Simulation summary

* AlGa<sub>2</sub>N<sub>3</sub> [No. 36]: DFT-r2SCAN cell volume per atom 11 A^3/atom
* IrRh<sub>2</sub>Mn<sub>2</sub> [No. 139]: DFT-PBE cell volume per atom 13 A^3/atom
* Bi<sub>3</sub>PbBa<sub>4</sub>O<sub>12</sub> [No. 148]: DFT-r2SCAN cell volume per atom 16 A^3/atom
* ZrNi<sub>2</sub>S<sub>4</sub> [No. 88]: DFT-r2SCAN cell volume per atom 16 A^3/atom
* TiCu<sub>2</sub>Cl<sub>6</sub> [No. 148]: r²SCAN+rVV10 cell volume per atom 21 A^3/atom
* Tc<sub>2</sub>YNaO<sub>6</sub> [No. 26]: DFT-r2SCAN cell volume per atom 11 A^3/atom
* CrCsSe<sub>2</sub> [No. 166]: DFT-PBE cell volume per atom 27 A^3/atom
* NaFeAs [P4/nmm]: DFT-PBE cell volume per atom 18 A^3/atom
* Ta3Ni11Se2 [I4/mmm]: r²SCAN+rVV10 cell volume per atom 13 A^3/atom
* InBiSe<sub>3</sub> [No. 160]: optB86b-vdW cell volume per atom 27 A^3/atom
* Bi<sub>2</sub>MgSr<sub>2</sub> [No. 72]: DFT-PBE cell volume per atom 36 A^3/atom
* PbF<sub>3</sub> [No. 132]: DFT-r2SCAN cell volume per atom 16 A^3/atom
* TcSnO<sub>4</sub> [No. 109]: DFT-r2SCAN cell volume per atom 12 A^3/atom
* BiCaF<sub>7</sub> [No. 18]: DFT-r2SCAN cell volume per atom 15 A^3/atom
* LiYTe2 [P21/m]: DFT-PBE cell volume per atom 31 A^3/atom
* strontium nitride bromide (Sr<sub>2</sub>NBr) [No. 164]: r²SCAN+rVV10 cell volume per atom 24 A^3/atom [measured: Sr2NBr (R-3m): volume 24.37 Å³/atom (diffraction)]
* RuFeSr<sub>2</sub>O<sub>6</sub> [No. 225]: r²SCAN+U cell volume per atom 12 A^3/atom
* MnNi3C [Pm-3m]: DFT-PBE cell volume per atom 11 A^3/atom
* YNiSi [P4/nmm]: DFT-r2SCAN cell volume per atom 18 A^3/atom
* CaMn2PdO6 [Cmmm]: r²SCAN+U cell volume per atom 11 A^3/atom
* Fe2CrVO6 [R3]: DFT-r2SCAN cell volume per atom 10 A^3/atom
* Mg<sub>5</sub>Te<sub>3</sub>O<sub>12</sub> [No. 1]: r²SCAN+rVV10 cell volume per atom 13 A^3/atom
* Cu<sub>3</sub>Tl<sub>4</sub>F<sub>12</sub> [No. 71]: DFT-r2SCAN cell volume per atom 15 A^3/atom
* diboron trioxide-I: r²SCAN0 cell volume per atom 9 A^3/atom [measured: volume 9.05 Å³/atom (diffraction)]
* Rb<sub>2</sub>Te<sub>2</sub> [No. 55]: r²SCAN+rVV10 cell volume per atom 39 A^3/atom
* Zn3FeTe4 [P-4m2]: DFT-r2SCAN cell volume per atom 28 A^3/atom
* K3TiAs2 [Ibam]: DFT-r2SCAN cell volume per atom 32 A^3/atom
* LuPbRbF<sub>6</sub> [No. 2], spin-restricted: DFT-PBE cell volume per atom 16 A^3/atom
* CoFeW<sub>2</sub>Si<sub>2</sub> [No. 40]: DFT-r2SCAN cell volume per atom 12 A^3/atom
* TaCoBa<sub>4</sub>O<sub>8</sub> [No. 65]: r²SCAN+U cell volume per atom 16 A^3/atom
* FeNiRb<sub>2</sub>Cl<sub>6</sub> [No. 123]: r²SCAN+U+rVV10 cell volume per atom 23 A^3/atom
* MnFeVO5 [C2/c]: r²SCAN+U cell volume per atom 12 A^3/atom